Computed values

Task: estimate the r²SCAN result for rhombohedral Li2ZrTeO6 in R3.
Answer: V/N 10.7 Å³ per atom
In the lab, it shows a volume of 10.70 Å³/atom (diffraction).

Task: estimate the LAK result for CsCl-type MgPd (+3% uniaxial strain parallel to [001]) (remark: doubtful).
Answer: E(ε) − E(0) -1.694 meV per atom